Computed values

[DFT (r2SCAN)] zinc-blende InSb, (111) plane strained biaxially by +1.5% (remark: without LO-TO splitting): maximum zone-center phonon frequency (no LO-TO splitting) = 172 cm-1 [experimental value: unstrained InSb (F-43m): highest zone-centre phonon = 184.8 cm⁻¹]
[DFT (PBEsol)] In5AlAs6 (P-4m2) (remark: without LO-TO splitting): maximum zone-center phonon frequency (no LO-TO splitting) = 337 cm-1
[SevenNet-l3i5 (machine-learned potential)] GdNbO4 (I41/amd), on the lattice of GdVO4 (remark: without LO-TO splitting): maximum zone-center phonon frequency (no LO-TO splitting) = 934 cm-1
[MACE-MPA-0 (machine-learned potential)] ordered TaNi2Al1.5Ga1.5 (I4/mmm, no. 139) (remark: without LO-TO splitting): maximum zone-center phonon frequency (no LO-TO splitting) = 302 cm-1